DFT results

Crystal	Symmetry	Case	Theory	Remark	Result	experimental value
rocksalt TaC	Fm-3m, cubic	-	GGA-PBE	-	density 14.30 g cm⁻³; nearest-neighbor distance averaged over all atoms 2.237 angstrom; lattice constant a 4.475 angstrom; average nearest-neighbor distance at the 6-coordinate Ta site 2.237 angstrom	density = 14.8 g/cm³ (rock salt), a = 4.455 Å
ilmenite-type ZnSnO3	R-3, rhombohedral	-	r²SCAN	-	arithmetic mean of the Voigt and Reuss shear moduli 48.08 GPa; Young's modulus (Voigt–Reuss–Hill average) 131.8 GPa; single-crystal elastic constant C11 311.0 GPa; single-crystal elastic constant C12 155.9 GPa; single-crystal elastic constant C13 101.3 GPa	-
ZnF2	Fm-3m, cubic	-	LDA+U	-	volume per atom 9.5 A^3/atom	ZnF2 (P42/mnm): volume = 11.56 Å³/atom (diffraction)
Ga2InAlP4	P3m1, trigonal	P3m1 configuration, 30% heteroatomic pairs	GGA-PBEsol	-	volume per atom 21.4 A^3/atom	-
Cs2ZrF4Br2	P4/mmm, tetragonal	-1% uniaxial deformation along [001]	GGA-PBE	doubtful	c lattice constant 12.21 angstrom	-
MgCr2S4	Fd-3m, cubic	-	LDA (VWN)	-	magnetic moment 0.86 μB per atom	-
CrTaO4	I4_1md, tetragonal	(001) biaxial strain, ε = +3%	GGA-PBEsol	-	magnetic moment 0.50 μB per atom	-
AlCu	P4/mmm, tetragonal	(001) biaxial strain, ε = +0.75%	MACE-MPA-0 (machine-learned potential)	-	E_strain 0.204 meV atom⁻¹; half-trace of the in-plane stress tensor (compression negative) 0.335 GPa	-